Compound; Symmetry; Case; experiment; Method; Remark; Result
TaGe; Cmcm; on the lattice of HfGe; -; DFT (LDA); doubtful; mean Fermi velocity 4.640 10⁵ m/s
LaCoNiP2; I-4m2; (001) biaxial strain, ε = -1%; -; DFT-PBEsol; -; volume 15.5 Å³ per atom
YRe2Ga2C; P4/mmm; -; -; PBEsol+SOC; -; density of states within about 0.2 eV of the Fermi level 0.447 states/eV per atom
WHf2O6; C2; -; -; DFT-HSE06; -; volume 22.7 Å³ per atom
zinc metavanadate; Amm2; -; ZnV2O6 (C2/m): smallest direct gap = 2.6 eV (powder, diffuse reflectance); DFT-HSE06; -; calculated smallest direct gap 3.314 eV
SrMgO2; P4/nmm; -; -; DFT-PBEsol; -; energy of formation -2.72 eV per atom
LaBiScAlO6; R3; -; -; MACE-MPA-0 (machine-learned potential); -; lowest optical phonon at the zone centre (negative if imaginary) 84.20 cm⁻¹
beta-silicon nitride; -; (0001) biaxial strain, ε = +1%; "unstrained Si3N4 (P63/m): thermal conductivity = 29 W/(m K) (ceramic, hot-pressed sintered body), thermal conductivity = 69 W/(m K) (in the basal plane, 300 K); unstrained Si3N4 (β, P63/m): thermal conductivity = 180 W/(m K) (along c, from thermal diffusivity)"; DFT-r2SCAN; -; "lowest optical phonon at the zone centre (negative if imaginary) 191.0 cm⁻¹; mean lattice thermal conductivity at 300 K 202.8 W/(m K); lattice thermal conductivity across the c axis at 300 K 143.7 W/(m K); lattice thermal conductivity along the c axis at 300 K 321.1 W/(m K); mean lattice thermal conductivity at 300 K with a single isotope of each element 213.6 W/(m K)"
Sc2AlInO6; P21/c; -; -; r2SCAN+D3(BJ); doubtful; hole mass (harmonic mean over directions) 2.608 m_e
Sn2Ge3Si3; Amm2; -; -; DFT-HSE06; -; calculated band gap 0.41 eV
rhombohedral lead zirconate; R3c; -; -; PET-OMAD-S (machine-learned potential); -; "elastic constant C44 49.96 GPa; highest zone-centre vibration of the computed cell 752.2 cm⁻¹; Poisson's ratio (Hill average) 0.292; longitudinal speed of sound in a polycrystal 4.742 km/s; transverse speed of sound in a polycrystal 2.572 km/s; elastic Debye temperature 352.9 K"
TiW3S5Te3; P3m1; -; -; HSE06+D3(BJ); -; calculated band gap 0.00 eV
ZrFe4Co; R3m; -; -; DFT-PBEsol; -; energy of formation -0.15 eV per atom
TaTiSi; Fmmm; lattice fixed to that of HfTiSi; -; SOGGA; -; calculated band gap 0.00 eV
CoAgTe4; P2/m; pressurized to 1 GPa; -; DFT-r2SCAN; -; "lattice constant a 5.219 Å; lattice constant b 3.954 Å; lattice constant c 7.331 Å; density 7.438 g/cm³; mean distance to the nearest neighbour 2.594 Å; shortest distance from Co to its first shell of neighbours 2.546 Å"
AgPS; Pnma; pressurized to 4.5 GPa; -; DFT-r2SCAN; -; volume 19.5 Å³ per atom
CdMg2S2Se; R3m; -; -; HISS; without LO-TO splitting; top optical phonon 350 cm⁻¹
LaGe5; Immm; -; -; DFT (LDA); -; density of states within about 0.2 eV of the Fermi level 0.402 states/eV per atom
GaAl2P2Sb; I-4m2; -3.6% uniaxial strain along [001], other dimensions held; -; PET-MAD-S 1.6+D3(BJ) (machine-learned potential); -; "energy relative to the unstrained cell 10.37 meV/atom; uniaxial stress, positive in tension -4.085 GPa"
SrLuO4; Cm; -; -; LDA+U; doubtful: a missing or small moment may come from starting with too little spin, or none; density of states within about 0.2 eV of the Fermi level 0.999 states/eV per atom
HgZnCd2Te4; Pmm2; -; -; DFT-HSE06; -; volume 33.7 Å³ per atom
HfPdCuIn; F-43m; (110) biaxial strain, ε = +4.5%; -; DFT-PBEsol; -; calculated band gap 0.00 eV
zinc-blende gallium nitride; F-43m; -; band gap = 3.3 eV (cubic); SCAN; -; calculated smallest direct gap 2.225 eV
AlIn3P3Sb; Pm; uniaxial strain ε = +1.2% along [100]; -; DFT-PBEsol; -; "energy relative to the unstrained cell 0.652 meV/atom; uniaxial stress, positive in tension 0.679 GPa"